Computed values

r2SCAN-L predicts that ZrAuAl (P6<sub>3</sub>mc, #186) has a D(E) averaged from about 0.2 eV below to about 0.2 eV above E<sub>F</sub> of 0.293 states/eV per atom. r²SCAN predicts that CuAl<sub>4</sub>Si (R-3m, #166) has a resistivity ρ at 300 K of 12.9 μΩ·cm. r²SCAN predicts that beta-SrGeP<sub>2</sub>O<sub>8</sub> (under uniaxial strain of -1% in the [010] direction) (remark: without LO-TO splitting) has a top zone-centre optical mode of 1212 cm^-1. r2SCAN+rVV10 predicts that Mg<sub>4</sub>Cu<sub>3</sub>AgAl<sub>4</sub> (P2/m, #10) has a D(E) averaged from about 0.4 eV below to about 0.4 eV above E<sub>F</sub> of 0.239 states/eV per atom and an energy of mixing ΔE<sub>mix</sub> (reference states: MgCuAl and MgAgAl, both in space group Imma) of 5.462 meV/atom. GGA-PBEsol predicts that Mg4Ag3Ga (P4/mmm) (remark: without LO-TO splitting) has a top zone-centre optical mode of 255 cm^-1. rigid-ion Morse (force field) predicts that Ca<sub>2</sub>SiO<sub>4</sub> (Pbam, #55) has a shear modulus (VRH average) of 78.50 GPa, a Young's modulus E in the Hill approximation of 200.6 GPa, a Poisson's ratio ν<sub>H</sub> in the Hill approximation of 0.278, an aggregate compressional wave velocity V<sub>P</sub> of 8.499 km s⁻¹, a v<sub>t</sub> (polycrystal) of 4.714 km s⁻¹ and a θ<sub>D</sub> from the mean sound velocity of 691.3 K. In the lab, Ca2SiO4 (phase not stated) shows a Young's modulus of 140 GPa. r2SCAN+D3(BJ) predicts that BiSbSeTe<sub>2</sub> (P2/m, #10) (under uniaxial strain of +1.5% in the [010] direction) has an E<sub>strain</sub> of 1.337 meV/atom and a uniaxial stress σ (positive in tension) of 0.892 GPa. r2SCAN+rVV10 predicts that tetragonal WO3 (P4/ncc) has a ΔE<sub>f</sub> of -2.32 eV per atom. When WO3 (monoclinic, P21/c) is measured, the formation enthalpy is -842.7 kJ/mol (298 K). HSE gives ScInSe<sub>2</sub> (Amm2, #38) a theoretical E<sub>gap</sub> of 0.00 eV. PET-OMat-S (machine-learned potential) gives LaRu<sub>2</sub>Si<sub>2</sub>N (I4/mmm, #139) a minimum optical phonon frequency ω<sub>min</sub> at the Γ point (imaginary modes negative) of 68.79 cm^-1. HISS predicts that LaGe (P2<sub>1</sub>/m, #11) has a theoretical E<sub>gap</sub> of 0.00 eV. Experiment gives LaGe (Pnma) a band gap of 0 eV (a metal, no gap). r²SCAN predicts that Li3Hg2In3Te8 (P-4) has a volumetric mass density of 5.482 g/cm³, an average nearest-neighbor distance ⟨d<sub>NN</sub>⟩ of 2.782 Å, a unit cell dimension a of 6.511 Å, a lattice constant c of 12.77 Å and an average distance from the Li site to its 4 nearest neighbors of 2.764 Å. GGA-PBEsol predicts that Cu<sub>3</sub>AsSe<sub>4</sub> (P-43m, #215) (remark: without LO-TO splitting) has a top zone-centre optical mode of 219 cm^-1. r²SCAN gives WNb<sub>2</sub>Al<sub>9</sub> (Fmmm, #69) a volumetric mass density of 5.493 g/cm³, an average nearest-neighbor distance ⟨d<sub>NN</sub>⟩ of 2.690 Å, a unit cell dimension a of 5.402 Å, a b-axis lattice constant of 8.463 Å, a lattice constant c of 16.20 Å and an average distance from the W site to its 12 nearest neighbors of 2.796 Å. r²SCAN predicts that Zr<sub>6</sub>GaSb (Pm-3, #200) (constrained to the Ta<sub>6</sub>GaSb lattice) has a λ<sub>e</sub>-ph of 1.020 and an electronic mean free path ℓ at 300 K of 1.652 nm. r²SCAN gives MnIr<sub>2</sub>Al<sub>3</sub> (P4/mmm, #123) (remark: doubtful) an incompressibility of 167 GPa. HSE gives NbTi3C2 (Pm) a volume per atom of 13.2 Å³ per atom. r2SCAN+D3(BJ)-ATM gives BaLaN (P4/nmm, #129) a volume per atom of 31.6 Å³ per atom. AM05 gives CaTl2Te4 (Cccm) a D(E) averaged from about 0.4 eV below to about 0.4 eV above E<sub>F</sub> of 0.232 states/eV per atom. HSE predicts that SnSe<sub>2</sub> (R-3m, #166) (at a pressure of 4.5 GPa) has a theoretical minimum direct energy gap of 0.796 eV. When SnSe2 (CdI2 type (C6), P-3m1) at ambient pressure is measured, the smallest direct gap is 1.62 eV (direct transition, optical absorption). PBEsol+DMFT predicts that Ti2Mo2C3 (C2/m) (+0.75% biaxial strain in the (001) plane) has a maximum long-time d-shell magnetic moment in the paramagnetic phase of 0.109 Bohr magnetons, a max. instantaneous d moment of 1.737 Bohr magnetons and a QP mass enhancement of 1.097. GGA-PBEsol gives Rb3Sc3TeSe5 (Cm) a hole effective mass (harmonic mean over directions) of 0.356 m_e, a shear modulus (VRH average) of 24.71 GPa, a Young's modulus E in the Hill approximation of 61.62 GPa, a max. Γ phonon freq. (computed cell) of 264.5 cm^-1, an energy of mixing ΔE<sub>mix</sub> (reference states: RbScTe<sub>2</sub> and RbScSe<sub>2</sub>, both in space group R-3m) of 9.459 meV/atom and a Poisson's ratio ν<sub>H</sub> in the Hill approximation of 0.247. PET-MAD-S 1.6 (machine-learned potential) predicts that LaRu2SiAs (I4mm) (-1% biaxial strain in the (001) plane) (remark: without LO-TO splitting) has a top zone-centre optical mode of 340 cm^-1. HSE gives Pb<sub>3</sub>Nb<sub>2</sub>O<sub>8</sub> (R-3m, #166) (constrained to the Ba<sub>3</sub>Nb<sub>2</sub>O<sub>8</sub> lattice) (remark: without LO-TO splitting) a top zone-centre optical mode of 910 cm^-1.